Computed values

AlNbO4 in Cmcm / PBEsol / directionally averaged hole effective mass (harmonic mean) 1.360 m₀ / modulus of rigidity (Hill average) 50.95 GPa / Hill-averaged Young's modulus 130.4 GPa / Poisson's ratio (Hill) 0.280 / polycrystalline longitudinal sound velocity 6.202 km s⁻¹ / transverse wave speed cT in a polycrystalline solid 3.431 km s⁻¹
rutile-type F2Pd in P42/mnm / r2SCAN (remark: without LO-TO splitting) / maximum zone-center phonon frequency (no LO-TO splitting) 424 cm⁻¹
GeLaN2O2Sc in P3m1 / PBEsol (remark: doubtful: the cell is unstable against strain in DFT) / elastic modulus C11 136.5 GPa / elastic modulus C12 88.39 GPa / elastic modulus C13 84.64 GPa / elastic modulus C33 240.9 GPa / elastic modulus C44 -15.90 GPa
Ca2N2Sr in P-3m1 / PET-MAD-S 1.6 (machine-learned potential) / modulus of rigidity (Hill average) 30.96 GPa / Hill-averaged Young's modulus 80.55 GPa / elastic modulus C11 125.0 GPa / elastic modulus C12 52.50 GPa / elastic modulus C13 53.62 GPa / elastic modulus C33 68.24 GPa
Cu2MnSSe3Si in Cm / LMBJ / largest local spin magnetic moment μ_spin 4.226 μB
O6PdPr2Zn in R-3 / PBEsol / formation energy -2.20 eV/atom
Li4MgP2 in P42/mnm / r2SCAN / ρ_calc 1.820 g cm⁻³ / avg. NN distance rNN 2.454 Å / a 7.034 Å / c lattice constant 4.205 Å / avg. NN distance at the Li site (9 neighbors) 2.630 Å
Li2MgS4Si in P1 / HSE06 / optical transition energy (median) 7.736 eV
AlBPSb in Pm, -3% biaxial strain in the (001) plane / r2SCAN / 589 nm reflectivity 32.93 % / index of refraction at 589 nm 3.630 / optical extinction coefficient at a wavelength of 589 nm 0.462 / index of refraction at 193 nm 1.562 / optical extinction coefficient at a wavelength of 193 nm 2.858
CoNi5 in P-62m / PET-OMat-S (machine-learned potential) / modulus of rigidity (Hill average) 84.93 GPa / Hill-averaged Young's modulus 222.8 GPa / elastic modulus C11 328.7 GPa / elastic modulus C12 145.6 GPa / elastic modulus C13 115.9 GPa / elastic modulus C33 363.2 GPa
Ge2MnO5 in P-1, on the lattice of HgGe2O5 / evGW0@r2SCAN / computed energy gap 3.62 eV
Po in P3221 / PET-MAD-S 1.6 (machine-learned potential) / volume 37.9 Å³ per atom; vs measured: Po (Pm-3m): volume 37.43 Å³/atom (283 K, diffraction)
BrFGe in C2/m / r2SCAN+rVV10 / directionally averaged hole effective mass (harmonic mean) 0.875 m₀
Pt2S4Se2Sn in P3m1, +1.5% biaxial strain in the (0001) plane / rev-vdW-DF2 / E_strained − E_unstrained 4.714 meV/atom / mean biaxial stress (tension positive) 2.449 GPa
cubic ZrO2 in Fm-3m / HSE06+BSE / 589 nm refractive index with excitonic contributions included 2.431; vs measured: refractive index 2.15 (cubic, probably yttria-stabilised)
UNi4Zn in F-43m, +1.6% biaxial strain in the (001) plane / PBEsol / DOS within ~0.2 eV of EF 1.001 states/eV per atom / E_strained − E_unstrained 4.694 meV/atom / mean biaxial stress (tension positive) 3.677 GPa
Ge2MoTe4 in C2/m / GAM / formation energy 0.15 eV/atom
Br4CsF2NaV in I-4m2 / MS2 (remark: doubtful: it includes the strain energy of another functional's geometry) / formation energy -1.86 eV/atom
Mn2NiPd in P4/nmm / PBEsol (remark: not the ground state) / Poisson's ratio (Hill) 0.314 / polycrystalline longitudinal sound velocity 5.536 km s⁻¹ / transverse wave speed cT in a polycrystalline solid 2.881 km s⁻¹ / ΘD (elastic) 413.1 K
AsInRb in C2/m / MACE-MPA-0 (machine-learned potential) (remark: without LO-TO splitting) / maximum zone-center phonon frequency (no LO-TO splitting) 160 cm⁻¹
Mg8O16Si3Ti in Pm / PBEsol / directionally averaged hole effective mass (harmonic mean) 2.094 m₀
BaHfO6Pb2 in F-43m / MACE-MPA-0 (machine-learned potential) / formation energy -2.26 eV/atom
PPt5Sc in P4/mmm / HSE06 / computed energy gap 0.00 eV
NaLuTe2 in P63/mmc / TPSS / computed energy gap 1.23 eV